Simulation summary

## Ba-Ca-Au-Bi compound BaCaAu2Bi2 (C2/m, #12)
PBEsol results
density of electronic states g(E) within roughly 0.4 eV on either side of the Fermi level: 0.153 states/eV per atom

## YAlGe (yttrium aluminum germanide) (I4/mmm, #139)
r2SCAN+rVV10 results
density of electronic states g(E) within roughly 0.4 eV on either side of the Fermi level: 0.387 states/eV per atom

## Nb4AlGeC2 (P-6m2, #187), Bi-on-Ge substitution (Bi_Ge), 11.1% Bi
HSE06 results
density of electronic states g(E) within roughly 0.4 eV on either side of the Fermi level: 0.316 states/eV per atom

## In6AlP3As4 (Cm, #8)
HSE12s results
density of electronic states g(E) within roughly 0.4 eV on either side of the Fermi level: 0.357 states/eV per atom

## Ti-Co-Pt compound TiCo2Pt (P4_2/mmc, #131), neutral H interstitial (H_i), 32-atom cell
PBEsol results
density of electronic states g(E) within roughly 0.4 eV on either side of the Fermi level: 0.949 states/eV per atom

## Ca3PdIn3Ge2 (calcium palladium indium germanide) (P31m, #157), Al-on-Ge substitution (Al_Ge), 1 in 6
PBEsol results
density of electronic states g(E) within roughly 0.4 eV on either side of the Fermi level: 0.395 states/eV per atom

## SrMgIrGe2 (I-4m2)
optB88-vdW results
density of electronic states g(E) within roughly 0.4 eV on either side of the Fermi level: 0.561 states/eV per atom

## In3Se2S2 (R3m), P substituting for S (site 1 of 2), 1 in 8
PBEsol results
density of electronic states g(E) within roughly 0.4 eV on either side of the Fermi level: 0.260 states/eV per atom

## ZrAuGe2 (zirconium gold germanide) (P4/mmm, #123), Li-on-Au substitution (Li_Au), 1 in 8
r2SCAN results
density of electronic states g(E) within roughly 0.4 eV on either side of the Fermi level: 0.396 states/eV per atom

## Ag-Ga-Al compound Ag3Ga2Al6 (R-3m, #166)
PBEsol+D3(BJ) results
remark: doubtful
density of electronic states g(E) within roughly 0.4 eV on either side of the Fermi level: 0.335 states/eV per atom

## Zr3IrCoNiAl3 (P3, #143)
MS-B86bl results
density of electronic states g(E) within roughly 0.4 eV on either side of the Fermi level: 0.534 states/eV per atom

## TaIrCoAl (P4mm), neutral Co-on-Ta antisite, 32-atom cell
PBEsol results
density of electronic states g(E) within roughly 0.4 eV on either side of the Fermi level: 0.628 states/eV per atom

## Pt-Cu-Al compound Pt2CuAl2 (P4/mbm, #127)
r2SCAN+rVV10 results
density of electronic states g(E) within roughly 0.4 eV on either side of the Fermi level: 0.225 states/eV per atom

## Ni-In-Bi compound Ni2In2Bi (P3m1, #156)
r2SCAN results
density of electronic states g(E) within roughly 0.4 eV on either side of the Fermi level: 0.487 states/eV per atom

## TaW3S2Se6 (P-6m2, #187)
r2SCAN results
density of electronic states g(E) within roughly 0.4 eV on either side of the Fermi level: 0.170 states/eV per atom

## Ca2Ru2O7 (calcium ruthenium oxide) (I4_1/amd, #141), P-on-O substitution (P_O) (next to 2 Ru), 1 in 28
r2SCAN results
density of electronic states g(E) within roughly 0.4 eV on either side of the Fermi level: 0.560 states/eV per atom

## NbTi5C6 (niobium titanium carbide) (P2/m, #10), neutral Nb-on-Ti antisite (Nb_Ti) (site 2 of 3), 24-atom cell
TM results
density of electronic states g(E) within roughly 0.4 eV on either side of the Fermi level: 0.246 states/eV per atom

## Ba-La-Co compound BaLa2Co (R3m, #160)
r2SCAN results
density of electronic states g(E) within roughly 0.4 eV on either side of the Fermi level: 1.004 states/eV per atom

## Ca3Ag2Zn2P4 (calcium silver zinc phosphide) (P-3m1, #164)
TASK results
density of electronic states g(E) within roughly 0.4 eV on either side of the Fermi level: 0.030 states/eV per atom

## perovskite YRuO3
vdW-DF-C09 results
density of electronic states g(E) within roughly 0.4 eV on either side of the Fermi level: 0.674 states/eV per atom
DOS spin polarization near E_F: -15.53 %
maximum local spin moment: 0.400 Bohr magnetons
expt.: ordered moment 0.33 μB (for Ru, 1.7 K, neutron powder diffraction)

## 1T-NbSe2 (P-3m1, #164)
vdW-DF-cx results
density of electronic states g(E) within roughly 0.4 eV on either side of the Fermi level: 0.565 states/eV per atom

## La-Co-Bi compound La4CoBi2 (Cmmm, #65)
BEEF-vdW results
density of electronic states g(E) within roughly 0.4 eV on either side of the Fermi level: 0.819 states/eV per atom

## TiS2 (P-3m1), Cu substituting for Ti, 1 in 9
LDA results
density of electronic states g(E) within roughly 0.4 eV on either side of the Fermi level: 0.366 states/eV per atom
cell spin magnetic moment: 0.002 Bohr magnetons
maximum local spin moment: 0.000 Bohr magnetons

## ZrTi2SnSe8 (zirconium titanium tin selenide) (C2/m, #12), neutral missing Se atom (v_Se) (next to 1 Sn, 1 Ti and 1 Zr), 36-atom cell
LDA results
density of electronic states g(E) within roughly 0.4 eV on either side of the Fermi level: 0.288 states/eV per atom

## In3Se4 (indium selenide) (R-3m, #166), Mn-on-In substitution (Mn_In) (3-fold site), 1 in 12
r2SCAN+D3(BJ) results
density of electronic states g(E) within roughly 0.4 eV on either side of the Fermi level: 0.135 states/eV per atom
DOS spin polarization near E_F: -2.43 %
cell spin magnetic moment: 4.95 Bohr magnetons
maximum local spin moment: 4.428 Bohr magnetons

## MoPt2Si3 (molybdenum platinum silicide) (Pmc2_1, #26), neutral missing Pt atom (v_Pt) (10-fold site), 24-atom cell
LDA results
density of electronic states g(E) within roughly 0.4 eV on either side of the Fermi level: 0.274 states/eV per atom

## Hf3Ta2NbN6 (P3m1)
HSEsol results
density of electronic states g(E) within roughly 0.4 eV on either side of the Fermi level: 0.221 states/eV per atom

## Pt2AgS4 (platinum silver sulfide) (I4_1/amd, #141), Te-on-S substitution (Te_S), 1 in 16
PBEsol results
density of electronic states g(E) within roughly 0.4 eV on either side of the Fermi level: 0.483 states/eV per atom

## Nb2WS5Se (Cm, #8)
mBEEF results
density of electronic states g(E) within roughly 0.4 eV on either side of the Fermi level: 0.577 states/eV per atom

## Ca3Cu2Ni2As4 (P-3m1), La substituting for Ca (next to 6 As and 6 Cu), 1 in 9
BEEF-vdW results
density of electronic states g(E) within roughly 0.4 eV on either side of the Fermi level: 0.392 states/eV per atom

## Y2PdSe (yttrium palladium selenide) (R-3m, #166), Cl-on-Se substitution (Cl_Se), 1 in 7
vdW-DF-cx results
density of electronic states g(E) within roughly 0.4 eV on either side of the Fermi level: 0.633 states/eV per atom

## Zr2S (zirconium sulfide) (P6_3/mmc, #194)
HSE06 results
density of electronic states g(E) within roughly 0.4 eV on either side of the Fermi level: 0.342 states/eV per atom